Zn4Hg2Se2TeS3 (C2, no. 5) | PBEsol | Debye temperature derived from elastic moduli 227.0 K | hole conductivity effective mass (directional harmonic mean) 0.147 m_e
magnesium germanium nitride (MgGeN2) (R3m, no. 160), +1% uniaxial strain along [0001] | r2SCAN | mean transverse normal strain -0.152 %
HfZrTi2Ta4Ge4 (Amm2, no. 38), at 4 GPa | r2SCAN+SOC | electronic density of states near the Fermi level (within about 0.4 eV) 0.505 states/eV per atom
aluminum orthotantalate (AlTaO4) (Cmmm, no. 65) | PET-OMAD-S (machine-learned potential) | volume 10 Å³ per atom [experimental value: AlTaO4 (C2/m): volume 11.73 Å³/atom (diffraction)]
boron monoarsenide (BAs) (P6_3/mmc, no. 194) | LDA | electronic density of states near the Fermi level (within about 0.2 eV) 0.310 states/eV per atom | Fermi velocity averaged over the Fermi surface 11.44 10⁵ m/s | E − EZB 977.4 meV per atom
strontium metavanadate (SrV2O6) (C2/m, no. 12) | r2SCAN (remark: doubtful) | hole conductivity effective mass (directional harmonic mean) 4.554 m_e
anti-La2O3-type Mg3Sb2 | PBE0 | theoretical E_gap 1.2 eV [experimental value: band gap 0.82 eV (α, 298 K)]
Cs4Au2PAs (Amm2) | PET-MAD-S 1.6 (machine-learned potential) | volume 36 Å³ per atom
BaCa2P2 (P-3m1, no. 164) | HSE06 | formation energy -1.3 eV per atom
Zr2MoAu (P4/mmm, no. 123) | PBEsol | bulk modulus 155 GPa
BaReF6 (R-3, no. 148) | optB88-vdW | magnetic moment 0.4 μB per atom
Rb4HI3 (Pm-3m, no. 221) | LDA | bulk modulus 14 GPa